First-principles data

tetragonal LaAgF4 in P4/mmm was studied in r2SCAN meta-GGA (remark: has imaginary modes; without LO-TO splitting), where its ω_max(Γ) equals 375 1/cm.
Within r2SCAN meta-GGA, Ge3Sb4O12 in I-43d (remark: without LO-TO splitting) is found to have an ω_max(Γ) of 849 1/cm.
orthorhombic perovskite CaZrS3 was studied in r2SCAN meta-GGA (remark: without LO-TO splitting), where its ω_max(Γ) equals 405 1/cm.
orthorhombic Sr4V3O10 in Immm was studied in r2SCAN+U (remark: has imaginary modes; without LO-TO splitting), where its ω_max(Γ) equals 622 1/cm.
triclinic Y2V2O7 in P-1 was studied in r2SCAN+U (remark: without LO-TO splitting), where its ω_max(Γ) equals 857 1/cm.
orthorhombic LaMnS3 in Pnma was studied in r2SCAN meta-GGA (remark: has imaginary modes; without LO-TO splitting), where its ω_max(Γ) equals 371 1/cm.
Within r2SCAN+rVV10, BiAsN in Cm (remark: without LO-TO splitting) is found to have an ω_max(Γ) of 2385 1/cm.
Within r2SCAN meta-GGA, Rb2PbCr2O8 in R-3m (remark: has imaginary modes; without LO-TO splitting) is found to have an ω_max(Γ) of 975 1/cm.
Within r2SCAN+U, monoclinic Fe2(SeO4)3 in P21/c (remark: without LO-TO splitting) is found to have an ω_max(Γ) of 988 1/cm.
Within r2SCAN meta-GGA, monoclinic BaY(PO4)2 in C2/m (remark: without LO-TO splitting) is found to have an ω_max(Γ) of 1082 1/cm.
Within r2SCAN+rVV10, AgBSe2 in P-1 (remark: without LO-TO splitting) is found to have an ω_max(Γ) of 849 1/cm.
Within r2SCAN meta-GGA, SrCuTeF in P4/nmm (remark: has imaginary modes; without LO-TO splitting) is found to have an ω_max(Γ) of 271 1/cm.
orthorhombic ZnNiPt2O6 in Cmmm was studied in r2SCAN+U (remark: without LO-TO splitting), where its ω_max(Γ) equals 745 1/cm.
orthorhombic BaSrSn in Pnma was studied in r2SCAN meta-GGA (remark: without LO-TO splitting), where its ω_max(Γ) equals 122 1/cm.
Nd2O3 in Ia-3 was studied in r2SCAN meta-GGA (remark: without LO-TO splitting), where its ω_max(Γ) equals 548 1/cm. In experiments on Nd2O3 (Ia-3), the highest zone-centre phonon is 539 cm⁻¹ (powder, Raman).
monoclinic Bi3(O2)(PO4)3 in C2 was studied in r2SCAN meta-GGA (remark: has imaginary modes; without LO-TO splitting), where its ω_max(Γ) equals 1601 1/cm.